Computed values

Crystal & Symmetry & System & Method & Remark & Result & experiment \\
\hline
Nb$_8$Fe & Fmmm, No. 69 & at 8 GPa & DFT-LDA & - & electronic DOS in a window of about ±0.2 eV centered on the Fermi energy 0.942 states/eV per atom & - \\
TiRuNi3Al3 & Amm2 & - & MACE-MPA-0 (machine-learned potential) & - & ΔE$_f$ -0.63 eV per atom & - \\
BaCoC$_2$O$_6$ & R$\bar{3}$m, No. 166 & - & MACE-MPA-0 (machine-learned potential) & - & wavenumber of the lowest-lying optical phonon at the Brillouin zone centre (negative if imaginary) -107.8 cm-1 & - \\
B2 RuAl & - & +3% shear strain between [001] and [110] & DFT (PBEsol) & - & electronic DOS in a window of about ±0.2 eV centered on the Fermi energy 0.779 states/eV per atom; mean magnitude of the group velocity on the Fermi surface 5.630 10⁵ m/s; total energy per atom referenced to zero strain 5.186 meV atom⁻¹; τ 4.181 GPa & - \\
Ba2MnZn2As2O2 & I4/mmm & spins alternating (001) planes & WC & - & electronic DOS in a window of about ±0.4 eV centered on the Fermi energy 0.269 states/eV per atom; highest spin magnetic moment among all atomic sites 4.147 Bohr magnetons & - \\
FeRh$_4$AgGa$_2$ & P4/mmm, No. 123 & - & PET-OMat-S (machine-learned potential) & without LO-TO splitting & highest Γ-point phonon frequency 243 cm-1 & - \\
Ba$_2$La$_2$O$_5$ & P4/mmm, No. 123 & - & hybrid DFT (HSE06) & - & mass density 5.707 g/cm³; average nearest-neighbor distance ⟨d$_{NN}$⟩ 2.468 Å; length of lattice vector a 4.607 Å; lattice constant c 8.669 Å; average La-site bond length (5 nearest neighbors) 2.317 Å & - \\
Ba$_2$FePtN & P4/mmm, No. 123 & at 4 GPa & optB88-vdW & - & magnetic moment 0.00 Bohr magnetons per atom & - \\
2H-WTe$_2$ & - & at 2 GPa & r2SCAN+rVV10 & - & theoretical smallest direct gap 1.114 eV & - \\
2H-NbS$_2$ & - & - & RPA@r2SCAN & - & total-energy difference E − E_R3m -0.03 meV atom⁻¹ & - \\
Sc$_4$RuCo & P4/mmm, No. 123 & +1% biaxial strain in the (001) plane & DFT (r2SCAN) & - & magnetic moment 0.17 Bohr magnetons per atom & - \\
CaCdOS & P6$_3$mc, No. 186 & - & DFT-LDA & - & atomic volume 18.5 Å³/atom & - \\
ZnSnP$_{14}$ & Pnma, No. 62 & +1.5% uniaxial strain along [010] & DFT (r2SCAN) & - & atomic volume 21.3 Å³/atom & - \\
AmOBr & - & 2D sheet & DFT (r2SCAN) & doubtful & work function Φ 5.67 eV & - \\
C$_5$FeSe$_5$ & C2/c, No. 15 & - & HISS & - & theoretical band gap E$_g$ 2.44 eV & - \\
LaCoAl$_4$ & Cmcm, No. 63 & - & WC & doubtful: it includes the strain energy of another functional's geometry & ΔE$_f$ -0.48 eV per atom & - \\
PtCu$_3$ & Pm$\bar{3}$m, No. 221 & +2% biaxial strain in the (110) plane, other dimensions held & hybrid DFT (HSE06) & - & electronic DOS in a window of about ±0.2 eV centered on the Fermi energy 0.246 states/eV per atom; total energy per atom referenced to zero strain 11.22 meV atom⁻¹; half-trace of the in-plane stress tensor (compression negative) 6.619 GPa & - \\
UCoAs$_2$ & P4/nmm, No. 129 & - & DFT (PBEsol) & - & atomic volume 16.9 Å³/atom & volume 17.95 Å³/atom (diffraction) \\
Cu2V2Se3S3 & Pm & -1.5% uniaxial strain along [001] & r2SCAN+D3(BJ) & - & atomic volume 17.7 Å³/atom & - \\
MnZnS$_2$ & P3m1, No. 156 & spins ferromagnetic & SCAN & - & atomic volume 20.7 Å³/atom & - \\
Zr$_2$TiTe$_6$ & C2/m, No. 12 & - & rev-vdW-DF2 & - & ΔE$_f$ -0.83 eV per atom & - \\
ScMn$_2$ & Fd$\bar{3}$m, No. 227 & on the lattice of HoMn2 & PBEsol+SOC & doubtful & magnetic moment 0.16 Bohr magnetons per atom & - \\
SnC & P6$_3$/mmc, No. 194 & - & HSEsol & - & theoretical band gap E$_g$ 0.53 eV & - \\
Zr$_2$PtSiGe & I4/m, No. 87 & - & PET-OMat-S (machine-learned potential) & - & wavenumber of the lowest-lying optical phonon at the Brillouin zone centre (negative if imaginary) 48.23 cm-1 & - \\
BeHgGe$_2$P$_4$ & Aem2, No. 39 & - & hybrid DFT (HSE06) & - & atomic volume 19.8 Å³/atom & - \\
Sc6Zr3SO2 & C2/m & +6.75% shear strain between [001] and [010] & AM05 & - & electronic DOS in a window of about ±0.4 eV centered on the Fermi energy 0.963 states/eV per atom & - \\
TaW$_2$Pt & Fm$\bar{3}$m, No. 225 & - & DFT (PBEsol) & - & atomic volume 16.0 Å³/atom & - \\
ordered ZrS$_{0.2}$Se$_{0.8}$Te & P3m1, No. 156 & - & r2SCAN+rVV10 & - & ΔE$_f$ -1.33 eV per atom & - \\
ZrPdGe$_4$ & P2/m, No. 10 & - & DFT (PBEsol) & - & average Pd-site bond length (6 nearest neighbors) 2.645 Å & - \\
YbCo$_2$Ga$_2$ & I4/mmm, No. 139 & -3% biaxial strain in the (001) plane, other dimensions held & MN12-SX & 4f levels left out & theoretical band gap E$_g$ 0.00 eV & - \\
IrPtAg$_3$Al$_5$ & P4mm, No. 99 & - & HSEsol & - & theoretical band gap E$_g$ 0.00 eV & - \\
W6Os7 & R-3m & - & PET-OMat-S (machine-learned potential) & without LO-TO splitting & highest Γ-point phonon frequency 270 cm-1 & - \\